Computed values

With LDA, we obtain for Ti2Mo2SeTe7 [P3m1] (-1.6% biaxial strain in the (0001) plane) a volume per atom of 24 Å³ per atom. With PBE, we obtain for Ruddlesden–Popper FeSr2O3F a volume per atom of 14 Å³ per atom. In experiments on FeSr2O3F (P4/nmm), the volume is 14.05 Å³/atom (293 K, diffraction). Calculations on monoclinic Rh6ScC2Se2 [Pm] (+1% equibiaxial strain in (010)) with PBEsol yield a volume per atom of 14 Å³ per atom. Calculations on orthorhombic Sr2Si [Pnma] (+1.5% biaxial strain in the (010) plane) with PBE yield a volume per atom of 34 Å³ per atom. As measured, unstrained Sr2Si (Pnma) has a volume of 33.35 Å³/atom (diffraction). With PBEsol, we obtain for trigonal ordered In0.5Al0.5N [P3m1] a volume per atom of 13 Å³ per atom. Calculations on orthorhombic AuAgO [Cmme] (ε_[100] = +1.6%, uniaxial) with PET-OMAD-S (machine-learned potential) yield a volume per atom of 17 Å³ per atom. With GFN1-xTB (tight binding), we obtain for In4PN3 [P-43m] a volume per atom of 20 Å³ per atom. Calculations on BN [F-43m] (-2% biaxial strain in the (001) plane) with PBE yield a volume per atom of 6 Å³ per atom. Experiment gives unstrained BN (F-43m) a volume of 5.91 Å³/atom (diffraction). With rigid-ion Morse (force field), we obtain for rhombohedral ZrSc2BaO6 [R32] a volume per atom of 13 Å³ per atom. With PBE, we obtain for tetragonal GaCuRuCr [P4mm] (at 12 GPa) a volume per atom of 13 Å³ per atom. Calculations on orthorhombic Pb2SbPO6 [Pmm2] with MACE-MPA-0 (machine-learned potential) yield a volume per atom of 16 Å³ per atom. Calculations on rhombohedral CuCdO2 [R3m] with optB86b-vdW yield a volume per atom of 14 Å³ per atom.